{"formula": "Cu3AsSe3S", "sg": "R3m", "xc": "HSE12", "volume [Å³/atom]": 20.7}
{"formula": "rhombohedral In2Sb2S3Se3", "sg": "R3m", "case": "on the lattice of Bi2Sb2S3Se3", "xc": "r2SCAN+D3(BJ)", "frequency of the lowest Γ-point optical mode (negative values denote imaginary frequencies) [cm-1]": 10.99}
{"formula": "B2NP", "sg": "P-4m2", "case": "-1% biaxial strain in the (001) plane", "xc": "DFT-r2SCAN", "remark": "without LO-TO splitting", "highest optical phonon frequency at Γ [cm-1]": 934}
{"formula": "trigonal SiGe4C", "sg": "P3m1", "case": "+2.25% uniaxial strain along [1-100]", "xc": "GFN1-xTB (tight binding)", "frequency of the lowest Γ-point optical mode (negative values denote imaginary frequencies) [cm-1]": 48.64}
{"formula": "tetragonal LaMg2Cu2", "sg": "I4/mmm", "xc": "DFT-HSE06", "calculated electronic band gap [eV]": 0.00}
{"formula": "orthorhombic Zr2ZnAl", "sg": "Pmmm", "xc": "DFT-PBEsol", "remark": "without LO-TO splitting", "highest optical phonon frequency at Γ [cm-1]": 294}
{"formula": "trigonal Ag2Se", "sg": "P-3m1", "xc": "DFT-PBEsol", "volume [Å³/atom]": 19.5, "experimental value": "Ag2Se (P212121): volume 19.80 Å³/atom (diffraction)"}
{"formula": "L12 Fe3Ge", "case": "-1% uniaxial strain along [111]", "xc": "DFT-r2SCAN", "unit-cell parameter a [Å]": 3.659, "D_calc [g/cm³]": 8.141, "⟨d_NN⟩ [Å]": 2.577, "shortest Ge–neighbor distance in the first coordination shell [Å]": 2.577, "distance from germanium to the furthest atom in its first coordination sphere [Å]": 2.598, "mean transverse strain ε_trans [%]": 0.221, "experimental value": "unstrained Fe3Ge (cubic L1_2 (ε1), Pm-3m): a = 3.66 Å"}
{"formula": "D022 Pd3In", "xc": "DFT (LDA)", "volume [Å³/atom]": 15.3}
{"formula": "Sr2CuO3", "sg": "Immm", "case": "-1% biaxial strain in the (010) plane", "xc": "PET-OMAD-S (machine-learned potential)", "frequency of the lowest Γ-point optical mode (negative values denote imaginary frequencies) [cm-1]": 119.7}
{"formula": "rhombohedral CsOsF6", "sg": "R-3m", "xc": "HSE12s", "calculated electronic band gap [eV]": 4.34}
{"formula": "rhombohedral CsNbO3", "sg": "R3m", "xc": "SevenNet-l3i5 (machine-learned potential)", "volume [Å³/atom]": 15.8, "experimental value": "CsNbO3 (P21/c): volume 18.67 Å³/atom (diffraction)"}
{"formula": "rhombohedral MgTe", "sg": "R3m", "case": "at 1 GPa", "xc": "LC-ωPBE", "calculated minimum direct energy gap [eV]": 7.983, "experimental value": "MgTe (F-43m) at ambient pressure: band gap 3.6 eV"}
{"formula": "Li2AgPSe4", "sg": "I-42m", "xc": "SevenNet-0 (machine-learned potential)", "incompressibility [GPa]": 26}
{"formula": "tetragonal ordered Cs1.5K0.5S", "sg": "P-4m2", "xc": "DFT-r2SCAN", "remark": "without LO-TO splitting", "highest optical phonon frequency at Γ [cm-1]": 177}
{"formula": "monoclinic Cd3SbBr2Cl", "sg": "Pm", "xc": "sX-LDA", "calculated minimum direct energy gap [eV]": 0.957}